compound  symmetry  system  functional  remark  result  experiment
Mg2 O4 Si1  #36  -  HSE  -  computed largest eigenvalue gap in the neighborhood of the Fermi level 6.749 eV; computed ε(lowest unoccupied) − ε(highest occupied) 6.749 eV  Mg2 O4 Si1 (forsterite, Pnma): band gap 8.7 eV (300 K, normal-incidence specular reflectance)
RbCl  R3m  Ba substituting for Rb (site 1 of 2), 1 in 14  GGA-PBEsol  doubtful  substitution energy 0.66 eV  -
Al2 Cr1 Ir1  #225  -  PET-OMat-S (machine-learned potential)  -  cell volume per atom 13.9 Å^3/atom  -
S1 Sn1  #11  -  DD-r2SCANH  -  computed largest eigenvalue gap in the neighborhood of the Fermi level 0.675 eV; computed ε(lowest unoccupied) − ε(highest occupied) 0.675 eV  S1 Sn1 (orthorhombic layered, Pnma): band gap 1.15 eV (80 K, optical absorption)
Cu2 Hg1 S1 Si1 Te3  #8  point defect In(Hg), 1 out of 4  PET-OMAD-S (machine-learned potential)  -  substitution energy -0.01 eV  -
Cr1 Te4 Ti2  #12  -  GGA-PBEsol  -  total magnetic moment per atom 0.41 μB per atom  -
Ca2 Ir1 La1 Sr1  #123  point defect V(Ca)⁰ (site 2 of 2), periodic cell with 30 atoms  HSE  -  density of states within about 0.4 eV of the Fermi energy 0.638 states/eV per atom  -
Hg2SSe  I-42d  (110) surface, 8.5 Å film  r2SCAN+rVV10  -  surface energy γ 0.31 J m⁻²  -
Ti2Ge  P4/nmm  Mn substituting for Ti (5-fold site), 1 in 16  AM05  -  density of states within about 0.4 eV of the Fermi energy 0.912 states/eV per atom; spin polarization P close to the Fermi level 1.74 %; net magnetic moment of the simulation cell (spin only) 3.311 μB; largest on-site spin moment 2.926 μB  -
Fe1 Nb2  #140  (100) surface plane, 9.0-Å-thick slab  HSE  -  density of states within about 0.2 eV of the Fermi energy 0.629 states/eV per atom; spin polarization P close to the Fermi level 4.09 %; largest on-site spin moment 2.710 μB  -
Au4 Rh1 Sc5  #123  -  GGA-PBEsol  -  density of states within about 0.2 eV of the Fermi energy 0.736 states/eV per atom  -
Ba2 H2 Se1  #139  -  LDA  -  bulk modulus B 45 GPa  -
Ag2 K1 Sb1 Se4  #121  (100) surface plane, 10.5-Å-thick slab  r²SCAN  doubtful: the cells may differ in a second way, such as a distortion that only some of them made, so their differences needn't come from the stated change  surface energy γ 0.15 J m⁻²  -
Al6 Co2 Ni3 Ru1  #107  point defect V(Al)⁰ (site 2 of 3), 24-atom cell, μi = μi(pure element)  rMS-RPBEl  doubtful: it includes the strain energy of another functional's geometry  E_form 3.18 eV  -
Cl4 Hg1 In2 Pb1  #12  point defect Sn(In), 1 out of 6  r²SCAN  -  substitution energy 1.29 eV  -
Co1 Ni3 Sc4  #123  (110) surface plane, 11.0-Å-thick slab  BEEF-vdW  -  largest on-site spin moment 0.003 μB  -
Ge1 Mg2 O8 Si2  #12  -  MACE-MPA-0 (machine-learned potential)  -  lowest zone-center optical phonon frequency (negative if imaginary) 103.7 cm-1  -
C1 Ge4  #166  (11-20) surface plane, 7.4-Å-thick slab  PET-MAD-S 1.6 (machine-learned potential)  -  surface energy γ 0.88 J m⁻²  -
BaMg2AuAg  I4mm  Y substituting for Ba, 1 in 5  r²SCAN  -  substitution energy 0.28 eV  -
Al5 As1 In1 N5  #156  -  SCAN  -  density of states within about 0.4 eV of the Fermi energy 0.093 states/eV per atom  -
C1 Ge1 Si1 Sn1  #6  point defect V(Sn)⁰ (site 2 of 2), periodic cell with 32 atoms  r2SCAN+SOC  -  density of states within about 0.4 eV of the Fermi energy 0.220 states/eV per atom  -
Co1 Ge1 Te1  #61  -  HSE  -  cell length a 6.166 Å; cell parameter along the b axis 6.186 Å; c 10.98 Å; theoretical density 8.218 g/cm3; avg. NN distance rNN 2.413 Å; closest atom–atom distance 2.343 Å  a = 6.193, b = 6.233, c = 11.129 Å (cell quoted from ICSD 419780, on the paper's own axes)
Ge3 Ru1 V12  #47  -  r²SCAN  -  cell length a 4.734 Å; cell parameter along the b axis 4.739 Å; c 9.463 Å  -
Sb1 Sc1 Se2 Te1  #8  2D sheet, thickness of 3 layers  r2SCAN+D3(BJ)  -  cleavage energy Ecl 0.35 J m⁻²  -